Simulation summary

Task: estimate the PBEsol result for NiCoFe$_2$Mn (space group Fmm2) (uniaxial [010] strain of +1%).
Answer: net magnetization 1.48 μB per atom

Task: estimate the MS1 result for MoBaSe$_3$ (space group P6$_3$/mmc) (at 2 GPa).
Answer: net magnetization 0.28 μB per atom

Task: estimate the optPBE-vdW result for C15 Ni$_2$Lu (fixed PuNi$_2$ cell).
Answer: net magnetization 0.00 μB per atom

Task: estimate the PBEsol result for HgMn$_2$C (space group R$\bar{3}$m) (120° spiral magnetic order).
Answer: net magnetization 0.00 μB per atom

Q: What does HSE06 give for Cr$_2$CaS$_4$ (space group P2/m) (parallel spins)?
A: The net magnetization is 0.86 μB per atom.

Q: What does r2SCAN give for BaCrS2 (space group P4/nmm) (spins up-up-down-down)?
A: The net magnetization is 0.00 μB per atom.

Q: What does HSE06 give for MnGeSe4 (space group C2/m)?
A: The net magnetization is 0.48 μB per atom.

Q: What does r2SCAN give for MnBa$_2$O$_4$ (space group I4/mmm)?
A: The net magnetization is 0.00 μB per atom.

Q: What does r²SCAN+D3(BJ) give for Cu2CrCl6 (space group R3) (on the lattice of Cu2MoCl6) (remark: doubtful)?
A: The net magnetization is 0.44 μB per atom.

Task: estimate the PBEsol result for CoSb$_2$O$_6$ (space group P$\bar{3}$1m).
Answer: net magnetization 0.33 μB per atom

Task: estimate the vdW-DF-cx result for Mn$_5$Si$_2$Al (space group I4/mmm).
Answer: net magnetization 0.60 μB per atom

Experimentally, Fe5B2Si (tetragonal Cr5B3 type, I4/mcm) at ambient pressure has a saturation moment per atom of 1.133 μB (ceramic, 5 K, SQUID magnetometry).
Task: estimate the r2SCAN result for Fe$_5$B$_2$Si (space group I4/mcm) (at 12 GPa).
Answer: net magnetization 1.28 μB per atom

Q: What does r2SCAN give for Bi$_2$Eu$_3$ (space group R$\bar{3}$c)?
A: The net magnetization is 4.20 μB per atom.

Q: What does PBEsol give for Co$_4$TaGe$_5$ (space group P4/mmm)?
A: The net magnetization is 0.20 μB per atom.

When MnCo2Al (B2, Pm-3m) is measured, the saturation moment per atom is 0.72 μB (film, 298 K, Brillouin light scattering).
Q: What does mBEEF give for MnCo2Al (space group Pm-3m)?
A: The net magnetization is 1.20 μB per atom.

Task: estimate the MS1 result for FeCo$_2$Nb (space group P4/mmm) (remark: not the ground state).
Answer: net magnetization 1.49 μB per atom